Task: estimate the SevenNet-l3i5 (machine-learned potential) result for Ti7NiSi8 (space group Pm).
Answer: Voigt–Reuss–Hill shear modulus 69.95 GPa, E_VRH 182.2 GPa, Hill-averaged Poisson ratio 0.302, longitudinal sound velocity v_l (polycrystalline) 7.494 km s⁻¹, S-wave velocity of the polycrystalline material 3.988 km s⁻¹ and Θ_D (elastic) 542.9 K

Task: estimate the PBE result for BaPbSn2O6 (space group P4/mmm).
Answer: Voigt–Reuss–Hill shear modulus 82.67 GPa, E_VRH 207.0 GPa, stiffness matrix element C11 249.7 GPa, stiffness matrix element C12 85.36 GPa and stiffness matrix element C13 81.96 GPa

Task: estimate the PET-MAD-S 1.6 (machine-learned potential) result for NiSi2 (space group Fm-3m).
Answer: Voigt–Reuss–Hill shear modulus 85.74 GPa, E_VRH 219.6 GPa, stiffness matrix element C11 262.4 GPa, stiffness matrix element C12 119.2 GPa and stiffness matrix element C44 96.72 GPa

Q: What does PBE give for GaIn2LuO6 (space group P-6m2) (at the lattice parameters of ScIn2GaO6)?
A: The Voigt–Reuss–Hill shear modulus is 56.91 GPa, the E_VRH is 155.0 GPa, the stiffness matrix element C11 is 281.6 GPa, the stiffness matrix element C12 is 198.1 GPa and the stiffness matrix element C13 is 117.1 GPa.

Q: What does SevenNet-0 (machine-learned potential) give for NiCoFe2 (space group R-3m)?
A: The Voigt–Reuss–Hill shear modulus is 50.46 GPa, the E_VRH is 137.2 GPa, the stiffness matrix element C11 is 269.0 GPa, the stiffness matrix element C12 is 127.5 GPa, the stiffness matrix element C13 is 85.78 GPa and the stiffness matrix element C33 is 329.4 GPa.

Task: estimate the MACE-MPA-0 (machine-learned potential) result for PdNi3Si4 (space group Pm).
Answer: Voigt–Reuss–Hill shear modulus 69.70 GPa, E_VRH 182.4 GPa, Hill-averaged Poisson ratio 0.308, longitudinal sound velocity v_l (polycrystalline) 6.259 km s⁻¹, S-wave velocity of the polycrystalline material 3.294 km s⁻¹ and Θ_D (elastic) 469.3 K

Q: What does MACE-MPA-0 (machine-learned potential) give for Ag6AlPb (space group Pmm2)?
A: The Voigt–Reuss–Hill shear modulus is 16.66 GPa, the E_VRH is 46.13 GPa, the Hill-averaged Poisson ratio is 0.384, the longitudinal sound velocity v_l (polycrystalline) is 3.034 km s⁻¹, the S-wave velocity of the polycrystalline material is 1.315 km s⁻¹ and the Θ_D (elastic) is 165.8 K.

Q: What does GFN1-xTB (tight binding) give for rocksalt AlAs?
A: The Voigt–Reuss–Hill shear modulus is 35.39 GPa, the E_VRH is 93.90 GPa and the energy difference ΔE with respect to the zincblende phase is -84.52 meV/atom.
Experimentally, AlAs (F-43m) has a shear modulus of 44 GPa and a Young's modulus of 116 GPa.

Q: What does PET-OMat-S (machine-learned potential) give for AlSc2P3 (space group Immm)?
A: The Voigt–Reuss–Hill shear modulus is 58.22 GPa and the E_VRH is 144.6 GPa.

Task: estimate the PBE result for β-Ge3N4 (space group P6_3/m).
Answer: Voigt–Reuss–Hill shear modulus 78.82 GPa, E_VRH 205.5 GPa, stiffness matrix element C11 281.2 GPa, stiffness matrix element C12 143.5 GPa and stiffness matrix element C13 84.08 GPa
As measured, Ge3N4 (Fd-3m) has a shear modulus of 188 GPa (laser ultrasonics).

Task: estimate the SevenNet-l3i5 (machine-learned potential) result for CrTaC2 (space group R-3m).
Answer: Voigt–Reuss–Hill shear modulus 132.3 GPa, E_VRH 347.2 GPa, stiffness matrix element C11 503.4 GPa, stiffness matrix element C12 247.8 GPa, stiffness matrix element C13 216.7 GPa and stiffness matrix element C33 427.7 GPa

Q: What does GFN1-xTB (tight binding) give for SnSi4Ge5 (space group R3m)?
A: The Voigt–Reuss–Hill shear modulus is 33.13 GPa, the E_VRH is 86.13 GPa, the stiffness matrix element C11 is 119.0 GPa, the stiffness matrix element C12 is 49.18 GPa, the stiffness matrix element C13 is 43.71 GPa and the stiffness matrix element C33 is 133.9 GPa.

Q: What does PBE give for AlInPSb (space group Pmm2)?
A: The Voigt–Reuss–Hill shear modulus is 28.97 GPa, the E_VRH is 73.68 GPa, the Hill-averaged Poisson ratio is 0.272, the H_V (empirical estimate) is 4.375 GPa and the longitudinal sound velocity v_l (polycrystalline) is 4.596 km s⁻¹.

Task: estimate the PET-OMat-S+D3(BJ) (machine-learned potential) result for Hg7S5Se2 (space group R3m).
Answer: Voigt–Reuss–Hill shear modulus 15.17 GPa, E_VRH 41.53 GPa, stiffness matrix element C11 78.55 GPa, stiffness matrix element C12 41.77 GPa, stiffness matrix element C13 37.65 GPa and stiffness matrix element C33 85.06 GPa

Task: estimate the MACE-MPA-0+D3(BJ) (machine-learned potential) result for Sn2ZnMgO6 (space group R3).
Answer: Voigt–Reuss–Hill shear modulus 63.90 GPa, E_VRH 169.0 GPa, stiffness matrix element C11 283.9 GPa, stiffness matrix element C12 134.2 GPa, stiffness matrix element C13 95.78 GPa and stiffness matrix element C33 227.9 GPa

Task: estimate the PBEsol result for ordered Cd0.5Zn0.5O (space group R3m).
Answer: Voigt–Reuss–Hill shear modulus 23.83 GPa, E_VRH 66.97 GPa, stiffness matrix element C11 151.5 GPa, stiffness matrix element C12 90.26 GPa, stiffness matrix element C13 94.54 GPa and stiffness matrix element C33 212.9 GPa

Task: estimate the SevenNet-0 (machine-learned potential) result for delta1-MoN.
Answer: Voigt–Reuss–Hill shear modulus 102.6 GPa, E_VRH 278.8 GPa, stiffness matrix element C11 424.4 GPa, stiffness matrix element C12 278.6 GPa, stiffness matrix element C13 224.8 GPa and stiffness matrix element C33 693.8 GPa
Experiment gives MoN (P63mc) a shear modulus of 190 GPa (ultrasonic sound velocities).

Q: What does PBE give for rock-salt PbSe (space group Fm-3m)?
A: The Voigt–Reuss–Hill shear modulus is 27.48 GPa, the E_VRH is 69.02 GPa, the stiffness matrix element C11 is 116.7 GPa, the stiffness matrix element C12 is 12.33 GPa, the stiffness matrix element C44 is 17.36 GPa and the Hill-averaged Poisson ratio is 0.256.
Measurements on it find a shear modulus of 25.9 GPa (clausthalite), a Young's modulus of 66.9 GPa (clausthalite), a C11 of 123.7 GPa (rock salt, 298 K), a C12 of 19.3 GPa (rock salt, 298 K), a C44 of 15.9 GPa (rock salt, 298 K) and a Poisson's ratio of 0.29 (300 K, ultrasonic pulse-echo).

Q: What does LDA give for YCd4SbO4 (space group P4/mmm)?
A: The Voigt–Reuss–Hill shear modulus is 30.98 GPa, the E_VRH is 83.77 GPa, the stiffness matrix element C11 is 148.6 GPa, the stiffness matrix element C12 is 97.60 GPa, the stiffness matrix element C13 is 61.58 GPa and the stiffness matrix element C33 is 125.7 GPa.

Q: What does PBE give for C (space group Fd-3m)?
A: The Voigt–Reuss–Hill shear modulus is 523.0 GPa, the E_VRH is 1118 GPa, the stiffness matrix element C11 is 1055 GPa, the stiffness matrix element C12 is 120.8 GPa and the stiffness matrix element C44 is 564.1 GPa.
When it is measured, the shear modulus is 535.7 GPa (diamond, 298 K, isotropic average), the Young's modulus is 1100 GPa (diamond), the C11 is 1076.4 GPa (cubic, 298 K), the C12 is 125 GPa (cubic, single crystal) and the C44 is 576 GPa (cubic, single crystal).

Q: What does PET-OMat-S (machine-learned potential) give for ZnCu (space group Pm-3m) (at the lattice parameters of AuZn)?
A: The Voigt–Reuss–Hill shear modulus is 11.90 GPa, the E_VRH is 31.50 GPa, the stiffness matrix element C11 is 31.33 GPa, the stiffness matrix element C12 is 29.01 GPa, the stiffness matrix element C44 is 34.28 GPa and the Hill-averaged Poisson ratio is 0.324.
Experimentally, unstrained ZnCu (Pm-3m) has a shear modulus of 36.9 GPa (298 K, Hill average of single-crystal elastic constants, ultrasonic), a C11 of 129.1 GPa (experiment), a C12 of 109.7 GPa (298 K, adiabatic), a C44 of 82.4 GPa (298 K, adiabatic) and a Poisson's ratio of 0.356 (298 K, adiabatic, Hill average of single-crystal elastic constants, ultrasonic). Experimentally, unstrained ZnCu (bcc) has a Young's modulus of 98.067 GPa (polycrystal).

Task: estimate the PET-MAD-S 1.6 (machine-learned potential) result for MoSi2C3 (space group P3m1).
Answer: Voigt–Reuss–Hill shear modulus 120.3 GPa, E_VRH 303.4 GPa, stiffness matrix element C11 394.6 GPa, stiffness matrix element C12 124.1 GPa, stiffness matrix element C13 104.5 GPa and stiffness matrix element C33 445.4 GPa

Task: estimate the PET-OMAD-S (machine-learned potential) result for Ag3Bi (space group Pm-3m).
Answer: Voigt–Reuss–Hill shear modulus 23.12 GPa, E_VRH 63.41 GPa, stiffness matrix element C11 109.2 GPa, stiffness matrix element C12 68.64 GPa, stiffness matrix element C44 25.23 GPa and Hill-averaged Poisson ratio 0.371

Q: What does MACE-MPA-0 (machine-learned potential) give for CdCaAsI (space group Pmm2)?
A: The Voigt–Reuss–Hill shear modulus is 4.67 GPa, the E_VRH is 13.16 GPa, the Hill-averaged Poisson ratio is 0.408, the longitudinal sound velocity v_l (polycrystalline) is 2.801 km s⁻¹, the S-wave velocity of the polycrystalline material is 1.105 km s⁻¹ and the Θ_D (elastic) is 110.5 K.

Task: estimate the SevenNet-l3i5 (machine-learned potential) result for HfGe2SiO8 (space group P2).
Answer: Voigt–Reuss–Hill shear modulus 88.17 GPa, E_VRH 232.7 GPa, Hill-averaged Poisson ratio 0.320, longitudinal sound velocity v_l (polycrystalline) 6.981 km s⁻¹, S-wave velocity of the polycrystalline material 3.594 km s⁻¹ and Θ_D (elastic) 561.3 K

Q: What does PET-OMAD-S (machine-learned potential) give for ordered Ta0.5Nb0.5Sb (space group Imm2)?
A: The Voigt–Reuss–Hill shear modulus is 65.46 GPa, the E_VRH is 169.9 GPa, the Hill-averaged Poisson ratio is 0.298, the longitudinal sound velocity v_l (polycrystalline) is 4.684 km s⁻¹, the S-wave velocity of the polycrystalline material is 2.513 km s⁻¹ and the Θ_D (elastic) is 304.2 K.

Task: estimate the PBEsol result for 4H-Si.
Answer: Voigt–Reuss–Hill shear modulus 60.92 GPa, E_VRH 150.2 GPa, stiffness matrix element C11 183.5 GPa, stiffness matrix element C12 55.76 GPa and stiffness matrix element C13 41.10 GPa
Experimentally, Si (Fd-3m) has a shear modulus of 66.5 GPa and a Young's modulus of 163 GPa (single crystal, listed for {111} crack plane).

Q: What does rigid-ion Morse (force field) give for Sr3ZrTi2O9 (space group P-3m1)?
A: The Voigt–Reuss–Hill shear modulus is 92.41 GPa, the E_VRH is 234.8 GPa, the stiffness matrix element C11 is 297.7 GPa, the stiffness matrix element C12 is 110.1 GPa, the stiffness matrix element C13 is 102.4 GPa and the stiffness matrix element C33 is 307.3 GPa.

Task: estimate the PBE result for zinc-blende CdSe (space group F-43m).
Answer: Voigt–Reuss–Hill shear modulus 14.98 GPa, E_VRH 40.42 GPa, stiffness matrix element C11 56.31 GPa, stiffness matrix element C12 38.91 GPa and stiffness matrix element C44 21.55 GPa
Experiment gives CdSe (F-43m) a Young's modulus of 53 GPa (film, on GaSb (211)B substrate, nanoindentation). Experiment gives CdSe (P63mc) a shear modulus of 15.3 GPa.

Q: What does MACE-MPA-0 (machine-learned potential) give for cubic NbRbO3 (at the lattice parameters of KNbO3)?
A: The Voigt–Reuss–Hill shear modulus is 114.9 GPa, the E_VRH is 286.1 GPa, the stiffness matrix element C11 is 375.4 GPa, the stiffness matrix element C12 is 92.95 GPa, the stiffness matrix element C44 is 100.0 GPa and the Hill-averaged Poisson ratio is 0.245.

Q: What does PET-OMAD-S+D3(BJ) (machine-learned potential) give for GaB5N6 (space group P-62m)?
A: The Voigt–Reuss–Hill shear modulus is 67.04 GPa, the E_VRH is 171.3 GPa, the stiffness matrix element C11 is 738.7 GPa, the stiffness matrix element C12 is 276.2 GPa, the stiffness matrix element C13 is 2.18 GPa and the stiffness matrix element C33 is 28.20 GPa.

Task: estimate the PBEsol result for alpha-GeTe (space group R3m).
Answer: Voigt–Reuss–Hill shear modulus 34.43 GPa, E_VRH 82.33 GPa, stiffness matrix element C11 108.4 GPa, stiffness matrix element C12 18.56 GPa and stiffness matrix element C13 26.46 GPa
Experimentally, it has a shear modulus of 23.4 GPa (ultrasonic pulse-echo time of flight) and a Young's modulus of 50.9 GPa (resonant ultrasound spectroscopy at room temperature).